Calculated properties

ReAlSn (space group I4mm) was studied in PET-OMat-S (machine-learned potential), where its volume equals 16.8 Å³/atom.
Measurements on ZnGeN2 (Pna21) find a volume of 11.40 Å³/atom (diffraction). orthorhombic ZnGeN$_2$ (space group Pna2$_1$) was studied in AM05, where its volume equals 11.3 Å³/atom.
Measurements on YN (Fm-3m) find a band gap of 1.5 eV. Within LDA, rock-salt YN (space group Fm-3m) (remark: doubtful: the gap is so narrow that the bands may be crossed or inverted) is found to have a calculated E$_{gap}$ of 0.09 eV.
ordered Zn$_{0.5}$Cd$_{0.5}$Te (space group Pmc2$_1$) was studied in HSE06, where its calculated smallest direct gap equals 1.818 eV.
Within r2SCAN, CaHg3F8 (space group Pm-3m) (remark: doubtful: two programs disagree under PBEsol) is found to have a macroscopic Grüneisen parameter at 300 K of 2.080.
Within LDA, B1 La1 Pt3 (space group P4mm) is found to have a volume of 16.0 Å³/atom.
Cu1 Ir7 (space group Fm-3m) (on the lattice of Pt7Cu) was studied in PBEsol, where its dimensionless electron–phonon coupling λ$_{el}$-ph equals 0.769 and its electron mean free path at 300 K equals 2.970 nm.
Within PBEsol, Ti1 Zn3 (space group P4/mmm) is found to have a density of states within about 0.2 eV of the Fermi energy of 0.537 states/eV per atom, a directionally averaged bare plasma frequency of 5.558 eV, an intraband plasma frequency ω$_p$ (E ∥ ab) of 5.881 eV, a c-axis Drude plasma frequency of 4.849 eV, a direction-averaged ρλ of 9.686 10⁻¹⁶ Ω m² and a resistivity–mean free path product in the basal plane of 8.443 10⁻¹⁶ Ω m².